First-principles data

formula & symmetry & system & method & remark & result & measured \\
\hline
Sn$_5$Si$_9$ & R3m & +2.4% uniaxial strain along [11-20] & DFT (PBE) & - & unit-cell edge length c 71.34 Å; density ρ 3.861 g/cm³; mean nearest-neighbour distance 2.477 Å; shortest center-to-vertex distance in the Si coordination polyhedron 2.353 Å; distance from Si to its farthest first-shell neighbor 2.632 Å; average Poisson strain -0.549 % & - \\
Nb$_2$CuAl & Pmmm & -0.5% biaxial strain in the (001) plane & LAK & - & average DOS within approximately ±0.2 eV of the Fermi level 0.524 states/eV per atom & - \\
MoSe$_2$ & - & atomically thin sheet, +2.4% uniaxial strain in its plane, at right angles to a shortest lattice vector & GFN1-xTB (tight binding) & - & ΔE vs. the undeformed cell 4.104 meV/atom; σ$_{2D}$ (uniaxial, tensile positive) 1.634 N/m & - \\
TaOS & Pmn2$_1$ & at 3 GPa & PET-OMat-S (machine-learned potential) & - & atomic volume 15.3 Å^3/atom & - \\
RbNaHI & P4mm & +1% uniaxial strain along [001] & PBE+D3(BJ) & - & ΔE vs. the undeformed cell 0.167 meV/atom; σ (uniaxial, tension positive) 0.275 GPa & - \\
rock-salt ZrN & Fm-3m & - & DFT (PBEsol) & - & atomic volume 11.7 Å^3/atom & volume = 11.99 Å³/atom (diffraction) \\
SnSiGeO6 & P1 & +2.4% biaxial strain in the (010) plane, other dimensions held & MACE-MPA-0 (machine-learned potential) & - & ΔE vs. the undeformed cell 3.881 meV/atom; average in-plane stress (tensile positive) 1.617 GPa & - \\
Ag$_2$CuSn & P$\bar{6}$m2 & - & PET-MAD-S 1.6 (machine-learned potential) & - & atomic volume 18.0 Å^3/atom & - \\
Ni$_4$GeSi$_3$ & Pm & +1% uniaxial strain along [010] & DFT (PBEsol) & - & calculated electronic band gap 0.00 eV & - \\
KNaH$_2$S$_2$ & Pm & -1.5% biaxial strain in the (001) plane & DFT (PBE) & - & calculated lowest direct bandgap 2.903 eV & - \\
MoNbS$_4$ & P$\bar{6}$m2 & +1.2% biaxial strain in the (0001) plane & PBE+D3(BJ) & without LO-TO splitting & maximum zone-center phonon frequency (no LO-TO splitting) 437 1/cm & - \\
Cs2HgO2 & I4/mmm & -2% biaxial strain in the (001) plane & DFT (PBE) & - & atomic volume 29.4 Å^3/atom & unstrained Cs2HgO2 (I4/mmm): volume = 27.46 Å³/atom (diffraction) \\